Simulation summary

Compound; Symmetry; Case; Theory; Remark; Result; measured
Sr2MgTe3; No. 164; -; TASK; -; electron effective mass 0.37 electron masses; -
Pt3SO5; No. 146; -; HSE06+D3(BJ); -; formation energy -0.35 eV per atom; -
InAlSb2; P-4m2; -0.8% biaxial strain in the (001) plane; DFT (r2SCAN); -; calculated band gap 0.92 eV; -
M-type LuTaO4; C2/c; -1% uniaxial strain along [001]; DFT (PBEsol); -; static dielectric constant 19.8; unstrained LuTaO4 (M'-type fergusonite, P2/a, P2/c): static permittivity 16.2 (ceramic, 300 K, infrared reflectivity fit)
InGaYP3; No. 186; -; DFT (PBEsol); -; volume 25.2 Å³ per atom; -
ZrSi3C4; No. 115; -; DFT-LDA; doubtful: it includes the strain energy of another functional's geometry; formation energy -0.05 eV per atom; -
ScRh2Si2; No. 139; -; DFT (PBEsol); -; "resistivity times mean free path, ρλ (in the basal plane) 18.35 10⁻¹⁶ Ω m²; resistivity times mean free path, ρλ (along c) 10.35 10⁻¹⁶ Ω m²; Poisson's ratio (Hill average) 0.291; longitudinal speed of sound in a polycrystal 6.605 km/s; transverse speed of sound in a polycrystal 3.583 km/s; elastic Debye temperature 480.6 K"; -
ScPt5Si; P4/mmm; -; DFT (PBEsol); without LO-TO splitting; highest zone-center phonon 379 cm⁻¹; -
KCaCoH6; No. 216; -; LAK; -; electron effective mass 0.86 electron masses; -
InAlS3; No. 161; -3% uniaxial strain along [0001]; DFT (PBEsol); -; volume 18.9 Å³ per atom; -
La3YS6; No. 156; -0.5% biaxial strain in the (11-20) plane; DFT (r2SCAN); -; volume 26.0 Å³ per atom; -
Cd3Zn2Se3STe; Cm; +2% uniaxial strain along [010], other dimensions held; DFT (PBEsol); without LO-TO splitting; highest zone-center phonon 292 cm⁻¹; -
Al4PAs2Sb; No. 160; +2% uniaxial strain along [0001]; DFT (r2SCAN); -; "lowest optical phonon at the zone centre (negative if imaginary) 53.79 cm⁻¹; mean lattice thermal conductivity at 300 K 35.16 W/(m K); lattice thermal conductivity across the c axis at 300 K 42.50 W/(m K); mean lattice thermal conductivity at 300 K with a single isotope of each element 35.53 W/(m K)"; -
wurtzite BeTe; -; at 2 GPa; DFT (PBEsol); without LO-TO splitting; highest zone-center phonon 530 cm⁻¹; BeTe (F-43m): highest zone-centre phonon 461 cm⁻¹ (film, Raman scattering)
YSc2AlInN5; No. 8; -; r2SCAN+D3(BJ); -; "mean electronic relative permittivity 7.886; long-wavelength refractive index (mean over directions) 2.808"; -
Mg3Pt2Au; No. 123; -; SCAN; -; calculated band gap 0.00 eV; -